Calculated properties

GW (G0W0 from PBE) gives BiAsSTe2 [R3m] (on the lattice of BiSbSTe2) a calculated minimum direct band gap of 0.272 eV.
PET-OMat-S (machine-learned potential) gives AgNi3Al4 [P4/mmm] a lowest optical-branch frequency at the BZ center (negative for an imaginary mode) of 68.16 cm-1.
DFT (PBEsol) predicts that sulvanite copper niobium sulfide [P-43m] has a compression modulus of 46 GPa.
rev-vdW-DF2 predicts that MgGeO2 [P4mm] (at 3 GPa) has a volume change of -9.367 %.
MACE-MPA-0 (machine-learned potential) predicts that ordered AlIn0.5Ga0.5Se3 [R3] has a cell volume per atom of 22.5 Å³ per atom.
DFT (r2SCAN) gives Zr3SiO8 [P4/mmm] (at 4.5 GPa) a calculated VBM–CBM gap of 1.36 eV.
DFT (LDA) predicts that hafnium(IV) silicate [I-4m2] (-0.75% biaxial strain in the (001) plane) has an E_strained − E_unstrained of 1.384 meV atom⁻¹ and a mean in-plane stress σ∥ (positive = tensile) of -2.674 GPa.
DFT (PBE) predicts that a two-dimensional (2D) nanosheet of LaOBiS2 (+2% biaxial strain in its plane) has a mean NN distance of 2.540 angstrom, a thickness between the outermost atoms of 10.86 angstrom, a shortest S–neighbor distance in the first coordination shell of 2.489 angstrom and a maximum first-shell bond length around sulfur of 2.927 angstrom.
GW (G0W0 from PBEsol) predicts that ordered Sc0.5Ga0.5N [P-4m2] (+3% uniaxial strain along [100]) has a calculated VBM–CBM gap of 2.86 eV.
RPBE gives Bi2ScAlO6 [R3] (on the lattice of Bi2FeAlO6) a calculated VBM–CBM gap of 2.97 eV.
DFT (r2SCAN) predicts that wurtzite gallium mononitride [P63mc] (at 12 GPa) has a calculated minimum direct band gap of 2.941 eV. As measured, GaN (P63mc) at ambient pressure has a band gap of 3.4 eV (bulk).
DFT (PBEsol) predicts that Ni4Cd3Si3 [Pm] (+1.6% biaxial strain in the (100) plane) has a maximum first-shell bond length around cadmium of 3.143 angstrom and a perpendicular strain ε⊥ along the (100) normal of -1.623 %.
WC predicts that InS [I4/mcm] has a formation energy per atom of -0.56 eV/atom. When InS (Pnnm) is measured, the formation enthalpy is -138.1 kJ/mol, or -0.7157 eV/atom (298.15 K).
DFT (r2SCAN) predicts that lutetium sesquitelluride [R-3c] has a harmonic average of the effective mass of holes over crystal directions of 0.252 m_0.
DFT (LDA) gives ordered Sc0.8Ga0.2N [R-3m] (remark: doubtful: the gap is so narrow that the bands may be inverted) a harmonic average of the effective mass of holes over crystal directions of 0.682 m_0.
SevenNet-l3i5+D3(BJ) (machine-learned potential) predicts that TiSiS4 [P-4m2] (remark: without LO-TO splitting) has a highest Γ-point phonon frequency of 565 cm-1.
DFT (PBEsol) gives Ti2SO [Imm2] (-1% uniaxial strain along [100]) an E_strained − E_unstrained of 1.203 meV atom⁻¹ and a σ (uniaxial, tension positive) of -3.021 GPa.
PBE+D3(BJ) predicts that Nb3ReS4Se4 [P3m1] (+2% biaxial strain in the (0001) plane, other dimensions held) has a density of states within about 0.4 eV of the Fermi energy of 0.661 states/eV per atom, an E_strained − E_unstrained of 9.377 meV atom⁻¹ and a mean in-plane stress σ∥ (positive = tensile) of 4.054 GPa.
DFT (PBEsol) predicts that L10 NiFe [P4/mmm] has a magnetic moment per atom of 1.57 μ_B/atom. When NiFe (alloy, Fm-3m) is measured, the saturation moment per atom is 1.64 μB (magnetic induction).
DFT (PBEsol) predicts that W6MoN7 [P-6m2] (+3% biaxial strain in the (11-20) plane) has a cell volume per atom of 10.5 Å³ per atom.
LAK predicts that TaNb2N3 [P-6m2] (+1.5% biaxial strain in the (0001) plane) has a calculated VBM–CBM gap of 0.00 eV.
DFT (PBE) gives LaLuTa2O8 [C2] (+2% biaxial strain in the (001) plane, other dimensions held) (remark: doubtful) a harmonic average of the effective mass of holes over crystal directions of 1.918 m_0 and an E_strained − E_unstrained of 8.237 meV atom⁻¹.
PET-OMat-S (machine-learned potential) gives Rb2AuInI6 [Fm-3m] a formation energy per atom of -0.88 eV/atom.
DFT (PBEsol) gives KScHf2O6 [P4/mmm] a lowest optical-branch frequency at the BZ center (negative for an imaginary mode) of -272.8 cm-1.